1. As1 F5 Sr2 Ti2 in P4/nmm: r2SCAN+U cell volume per atom 17.0 Å3/atom
2. LiWO3 (lithium tungsten oxide) in Pnma: r2SCAN+U cell volume per atom 10.3 Å3/atom
3. ZnPdV2O6 (zinc palladium vanadium oxide) in P2/m: r2SCAN+U cell volume per atom 11.1 Å3/atom
4. Ca4MgIr3O14 (calcium magnesium iridium oxide) in R-3m: r2SCAN cell volume per atom 12.2 Å3/atom
5. Cu3VO5 (copper vanadium oxide) in P2/c: r2SCAN+U cell volume per atom 12.3 Å3/atom
6. Mn4GaAlC2 (manganese gallium aluminum carbide) in P-6m2: r2SCAN cell volume per atom 11.3 Å3/atom
7. Fe-Ir compound Fe7Ir2 in P-3m1: r2SCAN cell volume per atom 12.6 Å3/atom
8. In2NbO5 in Pc: r2SCAN cell volume per atom 14.2 Å3/atom
9. Fe9Al13Ge2 (iron aluminum germanide) in P2/m: r2SCAN cell volume per atom 12.5 Å3/atom
10. Nb1 O4 Si1 in P1: r2SCAN cell volume per atom 13.4 Å3/atom
11. GdOs3B2 (gadolinium osmium boride) in P6/mmm: r2SCAN cell volume per atom 13.4 Å3/atom
12. LiCa6Ni3O12 (lithium calcium nickel oxide) in R32: r2SCAN cell volume per atom 11.1 Å3/atom
13. F6 Ge1 Rb2 in P42/mnm: r2SCAN cell volume per atom 22.8 Å3/atom [experiment: F6 Ge1 Rb2 (P63mc): volume = 16.35 Å³/atom (diffraction)]
14. MnAs (manganese arsenide) in P63/mmc: r2SCAN cell volume per atom 17.9 Å3/atom [experiment: MnAs (Pnma): volume = 16.73 Å³/atom (diffraction)]
15. TiTa2O7 (titanium tantalum oxide) in C2/c, spin-unpolarized: r2SCAN+rVV10 cell volume per atom 11.3 Å3/atom
16. InRhVO6 in Pmmn: r2SCAN cell volume per atom 12.1 Å3/atom
17. Ca1 N1 Na21 O37 Zr12 in Cm: HSE06 cell volume per atom 12.7 Å3/atom
18. O1 Te1 Zn2 in Cm: r2SCAN+rVV10 cell volume per atom 21.0 Å3/atom
19. LiMnNiGe (lithium manganese nickel germanide) in F-43m: r2SCAN cell volume per atom 12.3 Å3/atom
20. HfNbSe4 (hafnium niobium selenide) in P3m1: r2SCAN+rVV10 cell volume per atom 24.2 Å3/atom
21. Ag2Se in C2/m: HSE06 cell volume per atom 27.8 Å3/atom [experiment: Ag2Se (P212121): volume = 19.80 Å³/atom (diffraction)]
22. Ag2 Cu4 O7 Se1 in P-1: r2SCAN+rVV10 cell volume per atom 12.3 Å3/atom
23. Ir1 O5 P2 in P1: r2SCAN+rVV10 cell volume per atom 12.2 Å3/atom
24. O4 Pt1 Si1 in P-1: r2SCAN cell volume per atom 13.3 Å3/atom